| Compound | Symmetry | Case | observed | Method | Result |
|---|---|---|---|---|---|
| Cd3Te2Br2 | P42/nmc | - | - | G0W0@r2SCAN (with r2SCAN's spin-orbit coupling added) | smallest direct bandgap in single-shot GW (G₀W₀) with spin–orbit effects 2.11 eV; theoretical G0W0+SOC direct–fundamental gap difference 0.00 eV |
| Rh2TiIn | I4/mmm | - | - | r2SCAN | theoretical density 9.89 g/cm^3; decomposition energy (negative if stable) -45 meV/atom; cohesive energy of the solid 5.26 eV atom⁻¹; density of states at the Fermi level 0.31 per eV per atom |
| Bi3Sr5O | I4/mcm, no. 140 | - | - | HSE06 | theoretical band gap 0.13 eV |
| Ir2Mo3O12 | R-3c | - | - | HSE06 | theoretical band gap 2.78 eV |
| In2CdLi4GeTe2S6 | P2, no. 3 | - | - | r2SCAN | net spin moment 0.00 μ_B/atom |
| Ba2SrIn2O6 | C2/m | - | - | HSE06 | theoretical smallest direct gap 2.91 eV; theoretical SOC-corrected band gap 2.15 eV; theoretical density 6.16 g/cm^3; decomposition energy (negative if stable) 43 meV/atom |
| Sm2O3 | C2/m, no. 12 | - | volume = 14.97 Å³/atom (diffraction) | r2SCAN | V/N 14.9 Å3/atom |
| SrBON | P2_1/c, no. 14 | - | - | DD-RSH-CAM | theoretical E_g (DD-RSH-CAM) 5.96 eV |
| KLiCe2O5 | I4/mcm | (001) surface | - | r2SCAN | E_surf 0.86 J/m2 |
| GaMn2N | P6_3/mmc, no. 194 | - | - | SCAN | theoretical band gap 0.00 eV |
| TiHf3B8O20 | P1, no. 1 | - | - | r2SCAN | theoretical band gap 2.71 eV |
| SF8 | C2/m, no. 12 | (2 0 1) surface plane | - | r2SCAN+rVV10 | E_surf 0.10 J/m2 |
| Zn2Cd2Ti4B7 | P-3m1, no. 164 | - | - | r2SCAN | theoretical band gap 0.00 eV |
| HfCuRbS3 | Cmcm, no. 63 | - | - | r2SCAN | V/N 22.4 Å3/atom |
| MgAl2SnAs4 | I-4 | - | - | r2SCAN | V/N 25.0 Å3/atom |
| Sr2Cu2MgZrSe6 | P21/c | - | - | r2SCAN | net spin moment 0.00 μ_B/atom |